- cubic GaAl₃ in Pm-3m: r²SCAN formation energy per atom 0.06 eV atom⁻¹
- cubic RbPbI3 in Pm-3m: r2SCAN+rVV10 formation energy per atom -1.05 eV atom⁻¹
- cubic Au₂HfAl in Fm-3m: PBEsol, at 300 K with vibrations V(300 K) from PBEsol including phonons 17.70 Å3/atom
- zinc blende BeTe: r²SCAN theoretical band-gap energy 2.38 eV [experiment: band gap = 2.8 eV (zinc blende, 300 K, indirect, optical reflection)]
- tetragonal KLiO in P4/nmm: r²SCAN formation energy per atom -1.56 eV atom⁻¹
- cubic Cs₃AlF₆ in Fm-3m: r2SCAN, on the structure from PBE0 ion-clamped dielectric constant from the r2SCAN meta-GGA 2.18
- monoclinic LiLa₂NbO₆ in P2₁/c: r²SCAN magnetic moment 0.00 μ_B/atom
- (111) cubic NbRuSb surface in F-43m: r2SCAN+rVV10 (remark: may be polar) surface energy σ 2.23 J m-2
- Cs3BiF6 in Fm-3m: HSE theoretical band-gap energy 5.79 eV
- rhombohedral Ca₂BiCl in R-3m: r2SCANh theoretical smallest direct gap 1.30 eV, theoretical density 4.34 g/cm³
- tetragonal KLiTe in P4/nmm: r²SCAN volume per atom 30.1 Å3/atom [experiment: volume = 30.12 Å³/atom (diffraction)]
- cubic Cs₂AgYCl₆ in Fm-3m: HSE theoretical smallest direct gap 5.72 eV